Crystal; Space group; Method; V/N [A^3/atom]; experiment
lead osmium oxide (PbOs₂O₆); P3̄1m, trigonal; r²SCAN; 14.0; -
K₂SrC₂O₆; R3̄m, rhombohedral; r²SCAN+rVV10; 14.6; -
NiCo(OH)6; P1; r²SCAN+U+rVV10; 6.7; -
radium iron tantalum oxide (Ra₂FeTaO₆); P4/mmm, tetragonal; r²SCAN+U; 14.6; -
ε-NiIn; P6/mmm; r²SCAN; 17.0; -
CrSiTe₃; R3̄, rhombohedral; r²SCAN+rVV10; 27.9; -
NaMnCrF6; P-421m; r²SCAN+U; 12.6; NaMnCrF6 (P321): volume 12.98 Å³/atom (diffraction)
Nb4N5; I4/m; PBE; 11.3; volume 11.28 Å³/atom (diffraction)
intermetallic NbIrAl; P6̄2m, hexagonal; r²SCAN; 16.1; -
potassium lutetium sulfide (KLuS₂); R3̄m, rhombohedral; r²SCAN; 24.7; volume 24.61 Å³/atom (301 K, diffraction)
(C4H4N2)(C2Br4); P-1; r²SCAN+rVV10; 15.9; -
TiNiGe; Pnma; PBE; 14.0; -
lanthanum nickel phosphide (LaNi₂P₄); I4/mmm, tetragonal; r²SCAN; 16.6; -
potassium bismuth oxide (KBiO₂); C2/c, monoclinic; r²SCAN; 19.1; volume 18.92 Å³/atom (diffraction)
Y₂Li₃As₂P; P3̄m1, trigonal; r²SCAN+rVV10; 18.9; -
thallium cadmium oxide (Tl₂CdO₄); Fd3̄m, cubic; r²SCAN; 15.2; -